Computed values

[r2SCAN] strontium hafnium titanium oxide (Sr₂HfTiO₆) (#4): volumetric mass density = 6.39 g/cm^3, formation energy ΔEcp relative to the most competing phases = 16 meV per atom, cohesive energy (E_coh) = 6.71 eV per atom
[r2SCAN] titanium platinum germanide (Ti₆PtGe) (#210): net magnetization = 0.00 μB/atom
[r2SCAN+U] Cu2Co9O11 (C2/m): net magnetization = 0.00 μB/atom
[r2SCAN+U+rVV10] K2MoCl6 (I4/mmm): largest site-resolved magnetic moment = 1.42 μB, μ0M = 0.00 T, energy by which FM order is favored over the best competing order = -6 meV per magnetic atom
[r2SCAN+rVV10] sodium copper beryllium phosphide (Na₂CuBe₃P₃) (#187): volumetric mass density = 2.55 g/cm^3, formation energy ΔEcp relative to the most competing phases = 62 meV per atom, cohesive energy (E_coh) = 3.60 eV per atom
[r2SCAN+rVV10] YBi2O4Br (P4/mmm): volumetric mass density = 7.90 g/cm^3, formation energy ΔEcp relative to the most competing phases = -83 meV per atom, cohesive energy (E_coh) = 5.02 eV per atom
[HSE06] ScHfBr4F2 (P-1): calculated band-gap energy = 0.40 eV
[r2SCAN] potassium beryllium iron oxide (K₂BeFeO₄) (#82): volumetric mass density = 3.29 g/cm^3, cohesive energy (E_coh) = 4.62 eV per atom
[PBEsol] sodium copper fluoride (Na₂CuF₄) (#14): W (frontier d-orbital bandwidth) = 0.22 eV, dominant hopping parameter t for the frontier d bands = 0.019 eV, spread of the on-site energies of the frontier d orbitals = 0.00 eV
[HSEsol] francium thallium scandium chloride (Fr₂TlScCl₆) (#4): net magnetization = 0.00 μB/atom
[r2SCAN] CoBC₄N₄ (#132): net magnetization = 0.00 μB/atom
[r2SCAN+U] SrCo2TeO6 (R3): largest site-resolved magnetic moment = 2.64 μB, μ0M = 0.00 T, energy by which FM order is favored over the best competing order = -5 meV per magnetic atom
[r2SCAN+rVV10] BiInTe2 (R-3m): compression modulus = 37 GPa
[PBE] Li4As2O7 (C2/m): V/N = 13.5 Å3/atom
[r2SCAN] barium thorium zirconium oxide (Ba₂ThZrO₆) (#12): net magnetization = 0.00 μB/atom
[r2SCAN+rVV10] sodium tin carbide (NaSnC₈) (#164): V/N = 13.9 Å3/atom
[r2SCAN+rVV10] Ba2SnOS3 (P21/m): V/N = 28.0 Å3/atom
[r2SCAN+U] RbFeO2 (I-42d): largest site-resolved magnetic moment = 3.68 μB, μ0M = 0.00 T, energy by which FM order is favored over the best competing order = -323.9 meV per magnetic atom; vs experiment: RbFeO2 (Pbca): ordered moment = 3.925 μB (for Fe, neutron powder diffraction)
[r2SCAN] ordered Hg₀.₅Cd₀.₅Sb (#19): volumetric mass density = 7.76 g/cm^3, formation energy ΔEcp relative to the most competing phases = 13 meV per atom, cohesive energy (E_coh) = 1.70 eV per atom
[r2SCAN] Sr₂BN₂Br (#166): volumetric mass density = 3.74 g/cm^3, formation energy ΔEcp relative to the most competing phases = -43 meV per atom, cohesive energy (E_coh) = 5.06 eV per atom; vs experiment: Sr2BN2Br (trigonal): density = 3.77 g/cm³ (X-ray density)
[r2SCAN] YMnOs intermetallic (#74): largest site-resolved magnetic moment = 3.55 μB, μ0M = 0.00 T, abs(P(EF)) = 0.0 %, energy by which FM order is favored over the best competing order = -82 meV per magnetic atom
[r2SCAN+U] lithium manganese oxide (LiMn₃O₆) (#10): largest site-resolved magnetic moment = 3.32 μB, μ0M = 0.96 T, energy by which FM order is favored over the best competing order = 1.6 meV per magnetic atom
[r2SCAN] TlCd(NO2)3 (Cm): net magnetization = 0.00 μB/atom
[r2SCAN] sodium neptunium oxide (Na₄NpO₅) (#87): largest site-resolved magnetic moment = 0.99 μB, μ0M = 0.00 T, energy by which FM order is favored over the best competing order = -3 meV per magnetic atom